Simulation summary

formula  space group  system  method  remark  result  observed
Ti3Mo2Rh  P4/mmm  -  PBEsol+SOC  -  DOS within ~0.2 eV of E_F 1.028 states/eV per atom  -
AcCsSe2  P63/mmc  -  DFT (LDA)  -  frequency of the lowest Γ-point optical mode (negative values denote imaginary frequencies) 27.97 cm^-1; ⟨ε_∞⟩ 5.260; n_∞ (orientational average) 2.293; optical birefringence (extraordinary minus ordinary) -0.174  -
Pb4SSe3  Pmmm  -  DFT-r2SCAN  -  frequency of the lowest Γ-point optical mode (negative values denote imaginary frequencies) -47.31 cm^-1  -
SrBaO2  P4/mmm  -  DFT-PBEsol  -  computed band gap 2.0 eV  -
TaNb2W3  P2/m  -  DFT-r2SCAN  -  atomic volume 17 Å³ per atom  -
V2MgO6  C2/m  -  DFT-r2SCAN  -  atomic volume 13 Å³ per atom  volume 11.28 Å³/atom (diffraction)
NaKCs2OI2  Immm  under biaxial strain of +1.2% in the (001) plane  DFT-r2SCAN  -  maximum distance from O to its first-shell neighbors 2.451 angstrom; strain along the (001) plane normal -0.429 %  -
W3TaTi2  Cmmm  -  DFT-PBEsol  -  θ_D^el 288.6 K  -
Al2Cu3Ir  Cmmm  -  DFT-HSE06  -  bulk modulus K 150 GPa  -
Ga2Br4ICl  Cm  -  rVV10  without LO-TO splitting  highest phonon wavenumber at q = 0 (without LO–TO splitting) 235 cm^-1  -
GaIr2Sc  Fm-3m  -  DFT-PBEsol  -  formation enthalpy -0.8 eV atom⁻¹  -
SrPbSn2O6  R3  +0.8% uniaxial strain along [0001]  DFT-r2SCAN  without LO-TO splitting  highest phonon wavenumber at q = 0 (without LO–TO splitting) 611 cm^-1  -